Calculated properties

CsCuO (space group I4/mmm), temperature: 300 by Boltzmann equation in the hybrid HSE06 => mean lattice thermal conductivity at 300 K by the Boltzmann equation in HSE06 0.83 W/(m K), lattice thermal conductivity in its worst direction at 300 K by the Boltzmann equation in HSE06 0.81 W/(m K), ratio of the best direction's lattice thermal conductivity to the worst's at 300 K by the Boltzmann equation in HSE06 1.09, mean width of the phonons, as a share of their frequency, in HSE06 at 300 K 4.5 %, share of the lattice thermal conductivity that is tunnelling between modes in HSE06 at 300 K 18 %
MnGe3O8 (space group Cmmm), temperature: 300 by Boltzmann equation in the hybrid HSE06 (remark: without scattering by spins) => mean lattice thermal conductivity at 300 K by the Boltzmann equation in HSE06 40.68 W/(m K), lattice thermal conductivity in its worst direction at 300 K by the Boltzmann equation in HSE06 32.79 W/(m K), ratio of the best direction's lattice thermal conductivity to the worst's at 300 K by the Boltzmann equation in HSE06 1.60
TlPb3Cu2GaSiO8 (space group P-1, #2), temperature: 300 by Boltzmann equation in the hybrid HSE06 (remark: relaxed again to a volume 8% larger than its try's) => mean lattice thermal conductivity at 300 K by the Boltzmann equation in HSE06 0.57 W/(m K), lattice thermal conductivity in its worst direction at 300 K by the Boltzmann equation in HSE06 0.33 W/(m K), ratio of the best direction's lattice thermal conductivity to the worst's at 300 K by the Boltzmann equation in HSE06 2.20, mean width of the phonons, as a share of their frequency, in HSE06 at 300 K 4.3 %, share of the lattice thermal conductivity that is tunnelling between modes in HSE06 at 300 K 35 %
PtSiS (space group P2_13, #198), temperature: 300 by Boltzmann equation in the hybrid HSE06 => mean lattice thermal conductivity at 300 K by the Boltzmann equation in HSE06 47.23 W/(m K), lattice thermal conductivity in its worst direction at 300 K by the Boltzmann equation in HSE06 47.23 W/(m K), ratio of the best direction's lattice thermal conductivity to the worst's at 300 K by the Boltzmann equation in HSE06 1.00, mean width of the phonons, as a share of their frequency, at 300 K by the Boltzmann equation in HSE06 0.20 %, share of the lattice thermal conductivity that is tunnelling between modes at 300 K by the Boltzmann equation in HSE06 0.00 %
Cs2Te3 (space group Cmc2_1, #36), temperature: 300 by Boltzmann equation in the hybrid HSE06 (remark: relaxed again to a volume 12% larger than its try's) => mean lattice thermal conductivity at 300 K by the Boltzmann equation in HSE06 0.26 W/(m K), lattice thermal conductivity in its worst direction at 300 K by the Boltzmann equation in HSE06 0.24 W/(m K), ratio of the best direction's lattice thermal conductivity to the worst's at 300 K by the Boltzmann equation in HSE06 1.25, mean width of the phonons, as a share of their frequency, at 300 K by the Boltzmann equation in HSE06 5.89 %, share of the lattice thermal conductivity that is tunnelling between modes at 300 K by the Boltzmann equation in HSE06 26.66 %
In6WO12 (space group R-3, #148), temperature: 300 by Boltzmann equation in the hybrid HSE06 => mean lattice thermal conductivity at 300 K by the Boltzmann equation in HSE06 3.07 W/(m K), lattice thermal conductivity in its worst direction at 300 K by the Boltzmann equation in HSE06 2.88 W/(m K), ratio of the best direction's lattice thermal conductivity to the worst's at 300 K by the Boltzmann equation in HSE06 1.20, mean width of the phonons, as a share of their frequency, at 300 K by the Boltzmann equation in HSE06 4.66 %, share of the lattice thermal conductivity that is tunnelling between modes at 300 K by the Boltzmann equation in HSE06 23.53 %
Tl2LuSc5Te10 (space group Pm, #6), temperature: 300 by Boltzmann equation in the hybrid HSE06 => mean lattice thermal conductivity at 300 K by the Boltzmann equation in HSE06 0.38 W/(m K), lattice thermal conductivity in its worst direction at 300 K by the Boltzmann equation in HSE06 0.22 W/(m K), ratio of the best direction's lattice thermal conductivity to the worst's at 300 K by the Boltzmann equation in HSE06 2.83, mean width of the phonons, as a share of their frequency, at 300 K by the Boltzmann equation in HSE06 5.75 %, share of the lattice thermal conductivity that is tunnelling between modes at 300 K by the Boltzmann equation in HSE06 33.66 %
Al4Si3O12 (space group I-42d), temperature: 300 by Boltzmann equation in the hybrid HSE06 => mean lattice thermal conductivity at 300 K by the Boltzmann equation in HSE06 20.66 W/(m K), lattice thermal conductivity in its worst direction at 300 K by the Boltzmann equation in HSE06 15.68 W/(m K), ratio of the best direction's lattice thermal conductivity to the worst's at 300 K by the Boltzmann equation in HSE06 1.48, mean width of the phonons, as a share of their frequency, at 300 K by the Boltzmann equation in HSE06 0.67 %, share of the lattice thermal conductivity that is tunnelling between modes at 300 K by the Boltzmann equation in HSE06 4.85 %
GdAlO3 perovskite (space group Pnma, #62), temperature: 300 by Boltzmann equation in the hybrid HSE06 (remark: without scattering by spins) => mean lattice thermal conductivity at 300 K by the Boltzmann equation in HSE06 10.10 W/(m K), lattice thermal conductivity in its worst direction at 300 K by the Boltzmann equation in HSE06 8.76 W/(m K), ratio of the best direction's lattice thermal conductivity to the worst's at 300 K by the Boltzmann equation in HSE06 1.24
CdBe4Te5 (space group P-4m2, #115), temperature: 300 by Boltzmann equation in the hybrid HSE06 => mean lattice thermal conductivity at 300 K by the Boltzmann equation in HSE06 11.84 W/(m K), lattice thermal conductivity in its worst direction at 300 K by the Boltzmann equation in HSE06 4.64 W/(m K), ratio of the best direction's lattice thermal conductivity to the worst's at 300 K by the Boltzmann equation in HSE06 3.32, mean width of the phonons, as a share of their frequency, at 300 K by the Boltzmann equation in HSE06 0.54 %, share of the lattice thermal conductivity that is tunnelling between modes at 300 K by the Boltzmann equation in HSE06 1.17 %
α-VO(SO4), temperature: 300 by Boltzmann equation in the hybrid HSE06 (remark: without scattering by spins) => mean lattice thermal conductivity at 300 K by the Boltzmann equation in HSE06 4.76 W/(m K), lattice thermal conductivity in its worst direction at 300 K by the Boltzmann equation in HSE06 1.39 W/(m K), ratio of the best direction's lattice thermal conductivity to the worst's at 300 K by the Boltzmann equation in HSE06 4.63
CdAu2SnS4 (space group P-42c, #112), temperature: 300 by Boltzmann equation in the hybrid HSE06 => mean lattice thermal conductivity at 300 K by the Boltzmann equation in HSE06 1.42 W/(m K), lattice thermal conductivity in HSE06 at 300 K in the worst direction 1.02 W/(m K), ratio of the lattice thermal conductivity in HSE06 at 300 K in the best direction to that in the worst 1.6, mean width of the phonons, as a share of their frequency, in HSE06 at 300 K 1.7 %, share of the lattice thermal conductivity that is tunnelling between modes at 300 K by the Boltzmann equation in HSE06 7.54 %
MgBe2O3 (space group Imm2, #44), temperature: 300 by Boltzmann equation in the hybrid HSE06 => mean lattice thermal conductivity at 300 K by the Boltzmann equation in HSE06 47.49 W/(m K), lattice thermal conductivity in its worst direction at 300 K by the Boltzmann equation in HSE06 39.31 W/(m K), ratio of the best direction's lattice thermal conductivity to the worst's at 300 K by the Boltzmann equation in HSE06 1.58, mean width of the phonons, as a share of their frequency, at 300 K by the Boltzmann equation in HSE06 0.58 %, share of the lattice thermal conductivity that is tunnelling between modes at 300 K by the Boltzmann equation in HSE06 0.69 %
BaCu2O4 (space group Fmmm, #69), temperature: 300 by Boltzmann equation in the hybrid HSE06 => mean lattice thermal conductivity at 300 K by the Boltzmann equation in HSE06 14.32 W/(m K), lattice thermal conductivity in its worst direction at 300 K by the Boltzmann equation in HSE06 3.60 W/(m K), ratio of the best direction's lattice thermal conductivity to the worst's at 300 K by the Boltzmann equation in HSE06 9.65, mean width of the phonons, as a share of their frequency, at 300 K by the Boltzmann equation in HSE06 1.56 %, share of the lattice thermal conductivity that is tunnelling between modes at 300 K by the Boltzmann equation in HSE06 2.57 %
MnCl2 (space group Fd-3m, #227), temperature: 300 by Boltzmann equation in the hybrid HSE06 (remark: without scattering by spins) => mean lattice thermal conductivity at 300 K by the Boltzmann equation in HSE06 2.19 W/(m K), lattice thermal conductivity in its worst direction at 300 K by the Boltzmann equation in HSE06 2.19 W/(m K), ratio of the best direction's lattice thermal conductivity to the worst's at 300 K by the Boltzmann equation in HSE06 1.00
MgNi3O7 (space group R-3), temperature: 300 by Boltzmann equation in the hybrid HSE06 => mean lattice thermal conductivity at 300 K by the Boltzmann equation in HSE06 44.80 W/(m K), lattice thermal conductivity in its worst direction at 300 K by the Boltzmann equation in HSE06 10.45 W/(m K), ratio of the best direction's lattice thermal conductivity to the worst's at 300 K by the Boltzmann equation in HSE06 5.93, mean width of the phonons, as a share of their frequency, at 300 K by the Boltzmann equation in HSE06 0.51 %, share of the lattice thermal conductivity that is tunnelling between modes at 300 K by the Boltzmann equation in HSE06 1.06 %
Ag2AuIrS4 (space group Pbam, #55), temperature: 300 by Boltzmann equation in the hybrid HSE06 => mean lattice thermal conductivity at 300 K by the Boltzmann equation in HSE06 9.69 W/(m K), lattice thermal conductivity in HSE06 at 300 K in the worst direction 4.60 W/(m K), ratio of the lattice thermal conductivity in HSE06 at 300 K in the best direction to that in the worst 3.7, mean width of the phonons, as a share of their frequency, in HSE06 at 300 K 0.7 %, share of the lattice thermal conductivity that is tunnelling between modes at 300 K by the Boltzmann equation in HSE06 0.92 %
KTl2Pt2Ir3Te10 (space group C2/m, #12), temperature: 300 by Boltzmann equation in the hybrid HSE06 (remark: k-mesh untested) => mean lattice thermal conductivity at 300 K by the Boltzmann equation in HSE06 0.76 W/(m K), lattice thermal conductivity in its worst direction at 300 K by the Boltzmann equation in HSE06 0.11 W/(m K), ratio of the best direction's lattice thermal conductivity to the worst's at 300 K by the Boltzmann equation in HSE06 10.67
rhombohedral CuFeO2, temperature: 300 by Boltzmann equation in the hybrid HSE06 (remark: without scattering by spins) => mean lattice thermal conductivity at 300 K by the Boltzmann equation in HSE06 23.94 W/(m K), lattice thermal conductivity in its worst direction at 300 K by the Boltzmann equation in HSE06 17.87 W/(m K), ratio of the best direction's lattice thermal conductivity to the worst's at 300 K by the Boltzmann equation in HSE06 2.02 [lab value: thermal conductivity = 8.6 W/(m K) (301 K)]
La2Ti2O7 (space group P21), temperature: 300 by Boltzmann equation in the hybrid HSE06 => mean lattice thermal conductivity at 300 K by the Boltzmann equation in HSE06 1.82 W/(m K), lattice thermal conductivity in its worst direction at 300 K by the Boltzmann equation in HSE06 1.04 W/(m K), ratio of the best direction's lattice thermal conductivity to the worst's at 300 K by the Boltzmann equation in HSE06 2.22, mean width of the phonons, as a share of their frequency, at 300 K by the Boltzmann equation in HSE06 3.64 %, share of the lattice thermal conductivity that is tunnelling between modes at 300 K by the Boltzmann equation in HSE06 47.13 %
Zn3WN4 (space group P-43m), temperature: 300 by Boltzmann equation in the hybrid HSE06 => mean lattice thermal conductivity at 300 K by the Boltzmann equation in HSE06 39.81 W/(m K), lattice thermal conductivity in HSE06 at 300 K in the worst direction 39.8 W/(m K), ratio of the best direction's lattice thermal conductivity to the worst's at 300 K by the Boltzmann equation in HSE06 1.00, mean width of the phonons, as a share of their frequency, at 300 K by the Boltzmann equation in HSE06 0.58 %, share of the lattice thermal conductivity that is tunnelling between modes at 300 K by the Boltzmann equation in HSE06 0.62 %
Be2PN3 (space group Cmc2_1, #36), temperature: 300, grain: 20 by Boltzmann equation in the hybrid HSE06 => mean lattice thermal conductivity at 300 K by the Boltzmann equation in HSE06 124.68 W/(m K), lattice thermal conductivity in its worst direction at 300 K by the Boltzmann equation in HSE06 104.65 W/(m K), ratio of the best direction's lattice thermal conductivity to the worst's at 300 K by the Boltzmann equation in HSE06 1.43, mean width of the phonons, as a share of their frequency, at 300 K by the Boltzmann equation in HSE06 0.19 %, share of the lattice thermal conductivity that is tunnelling between modes at 300 K by the Boltzmann equation in HSE06 0.16 %, mean lattice thermal conductivity in HSE06 at 300 K in grains of 20 nm 22.0 W/(m K)
Sr2CoO2I2 (space group I4/mmm, #139), temperature: 300 by Boltzmann equation in the hybrid HSE06+D3 (remark: without scattering by spins) => mean lattice thermal conductivity at 300 K by the Boltzmann equation in HSE06 2.64 W/(m K), lattice thermal conductivity in its worst direction at 300 K by the Boltzmann equation in HSE06 0.72 W/(m K), ratio of the best direction's lattice thermal conductivity to the worst's at 300 K by the Boltzmann equation in HSE06 5.00
ordered Ge3Sb1.5As0.5 (space group Pm, #6), temperature: 300 by Boltzmann equation in the hybrid HSE06+D3 => mean lattice thermal conductivity at 300 K by the Boltzmann equation in HSE06 8.48 W/(m K), lattice thermal conductivity in its worst direction at 300 K by the Boltzmann equation in HSE06 2.17 W/(m K), ratio of the best direction's lattice thermal conductivity to the worst's at 300 K by the Boltzmann equation in HSE06 7.41, mean width of the phonons, as a share of their frequency, at 300 K by the Boltzmann equation in HSE06 0.56 %, share of the lattice thermal conductivity that is tunnelling between modes at 300 K by the Boltzmann equation in HSE06 0.62 %